{"compound": "fluorite-type platinum dialuminide", "method": "DFT-PBE", "density of states within about 0.2 eV of the Fermi level [states/eV per atom]": 0.398, "mean Fermi velocity [10⁵ m/s]": 9.858, "Drude plasma energy (mean over directions) [eV]": 7.875, "resistivity times mean free path, ρλ (mean over directions) [10⁻¹⁶ Ω m²]": 8.361}
{"compound": "platinum diselenide", "system": "2D sheet, +1.2% biaxial strain in its plane", "method": "DFT-PBE", "energy relative to the unstrained cell [meV/atom]": 3.233, "mean in-plane stress, positive in tension [N/m]": 1.067}
{"compound": "L12 Pd3Fe", "space_group": "Pm-3m", "method": "PW91", "remark": "without LO-TO splitting", "highest zone-center phonon [cm-1]": 222}
{"compound": "In5AlN6", "space_group": "Cm", "system": "+2.25% uniaxial strain along [100], other dimensions held", "method": "DFT (LDA)", "computed smallest direct gap [eV]": 0.226}
{"compound": "W3MoSe6Te2", "space_group": "Pm", "system": "-2.4% biaxial strain in the (001) plane, other dimensions held", "method": "HSE06@PBE", "remark": "doubtful: the step to a band edge, which was taken from another method's bands, may not hold here", "computed band gap [eV]": 1.20}
{"compound": "monoclinic SrLaMn4O7", "space_group": "P2_1", "method": "DFT (r2SCAN)", "largest spin moment on one atom [μB]": 4.340}
{"compound": "cubic PtInTl", "space_group": "F-43m", "method": "DFT-PBE", "volume [Å³/atom]": 23.9}
{"compound": "orthorhombic MnVO4", "space_group": "Cmcm", "system": "-3% uniaxial strain along [100]", "method": "MACE-MPA-0 (machine-learned potential)", "remark": "doubtful: it relaxed to a cell whose proportions differ from the given one's by over 8%", "volume [Å³/atom]": 12.8}
{"compound": "trigonal Ga3P2As", "space_group": "P3m1", "method": "DFT-PBEsol", "volume [Å³/atom]": 20.9}
{"compound": "InGa2AlS6", "space_group": "R3", "method": "HSE06@PBE", "computed band gap [eV]": 2.14}
{"compound": "cubic BaZrO3", "space_group": "Pm-3m", "system": "at 3 GPa", "method": "DFT-PBEsol", "computed band gap [eV]": 3.07, "lab value": "BaZrO3 (Pm-3m) at ambient pressure: band gap = 4.93 eV (powder, diffuse reflectance)"}
{"compound": "orthorhombic In4AlP5", "space_group": "Imm2", "system": "-1.6% biaxial strain in the (100) plane", "method": "HSE06@PBE", "computed band gap [eV]": 1.63, "lab value": "Al0.2In0.8P (P63mc): band gap = 1.8 eV (nanostructure, 300 K, broad cathodoluminescence peak assigned to the shell)"}
{"compound": "rhombohedral Li2MgSi2O6", "space_group": "R-3", "system": "at 12 GPa", "method": "HSE06@PBE", "computed band gap [eV]": 8.64}
{"compound": "hexagonal B2NP", "space_group": "P-6m2", "system": "at 1.5 GPa", "method": "HSE06@PBE", "computed band gap [eV]": 0.67}
{"compound": "Ca2GeO4", "space_group": "P-3m1", "method": "HSE03", "computed smallest direct gap [eV]": 5.109}
{"compound": "cubic SrCa", "space_group": "Pm-3m", "method": "PET-OMat-S (machine-learned potential)", "shear modulus (Hill average) [GPa]": 5.67, "Young's modulus (Hill average) [GPa]": 14.78, "energy relative to the Pmma structure [meV/atom]": 6.35, "Poisson's ratio (Hill average)": 0.303}
{"compound": "tetragonal IrRhAl2", "space_group": "P4/mmm", "system": "-1% biaxial strain in the (001) plane", "method": "DFT (LDA)", "lowest optical phonon at the zone centre (negative if imaginary) [cm⁻¹]": 126.0}
{"compound": "Sn6PbSi3", "space_group": "Cm", "system": "-3% uniaxial strain along [100]", "method": "DFT-PBEsol", "computed band gap [eV]": 0.00}
{"compound": "NaCdSb", "space_group": "Pnma", "system": "+0.8% biaxial strain in the (001) plane", "method": "MACE-MPA-0 (machine-learned potential)", "energy relative to the unstrained cell [meV/atom]": 0.506, "mean in-plane stress, positive in tension [GPa]": 0.363}
{"compound": "ZrGeSi2O8", "space_group": "C2", "method": "MACE-MPA-0 (machine-learned potential)", "formation energy [eV/atom]": -2.71}
{"compound": "tetragonal ScSi2TaO8", "space_group": "I-4m2", "system": "+2% uniaxial strain along [001], other dimensions held", "method": "hybrid DFT (HSE06)", "computed band gap [eV]": 5.05}
{"compound": "monoclinic zirconium disulfide", "space_group": "P2_1/c", "system": "-1.6% biaxial strain in the (010) plane", "method": "DFT-PBEsol", "electron effective mass [m_e]": 0.60}
{"compound": "orthorhombic Ta2WGe6", "space_group": "C222", "system": "-4.5% uniaxial strain along [100]", "method": "DFT-PBE", "density of states within about 0.2 eV of the Fermi level [states/eV per atom]": 0.322, "energy relative to the unstrained cell [meV/atom]": 28.79, "uniaxial stress, positive in tension [GPa]": -13.05}
{"compound": "HfNb2CrC4", "space_group": "R3m", "method": "optB88-vdW", "density of states within about 0.2 eV of the Fermi level [states/eV per atom]": 0.402, "spin polarisation near the Fermi level [%]": 15.50, "largest spin moment on one atom [μB]": 1.981}
{"compound": "rhombohedral FeNi", "space_group": "R-3m", "method": "DFT-PBE", "volume [Å³/atom]": 11.4, "lab value": "FeNi (P4/mmm): volume = 11.49 Å³/atom (diffraction)"}
{"compound": "ScTaPd6", "space_group": "P4/mmm", "method": "PET-OMat-S (machine-learned potential)", "lowest optical phonon at the zone centre (negative if imaginary) [cm⁻¹]": 99.46}
{"compound": "rhombohedral nickel bromide", "space_group": "R-3m", "system": "+2.4% biaxial strain in the (0001) plane", "method": "CHGNet 0.3.0+D3(BJ) (machine-learned potential)", "volume [Å³/atom]": 22.5, "lab value": "unstrained NiBr2 (R-3m): volume = 24.21 Å³/atom (diffraction)"}
{"compound": "Zr3HfO8", "space_group": "P4/mmm", "method": "HSE06@PBE", "computed band gap [eV]": 5.37}
{"compound": "GaAl2As2Sb", "space_group": "P3m1", "method": "HSEsol", "computed band gap [eV]": 0.58}
{"compound": "tetragonal RuCoAl2", "space_group": "P4/mmm", "method": "DFT-PBEsol", "elastic Debye temperature [K]": 578.8}
{"compound": "cubic manganese nickel nitride", "space_group": "Pm-3m", "system": "-1.5% uniaxial strain along [001]", "method": "DFT-PBEsol", "remark": "doubtful", "density of states within about 0.2 eV of the Fermi level [states/eV per atom]": 1.079}
{"compound": "trigonal lanthanum lutetium oxide", "space_group": "P3m1", "system": "+2% biaxial strain in the (0001) plane", "method": "DFT-PBEsol", "lattice constant a [Å]": 3.821, "lattice constant c [Å]": 17.19, "density [g/cm³]": 8.294, "mean distance to the nearest neighbour [Å]": 2.306, "shortest distance from Lu to its first shell of neighbours [Å]": 2.131, "longest distance from Lu to its first shell of neighbours [Å]": 2.266}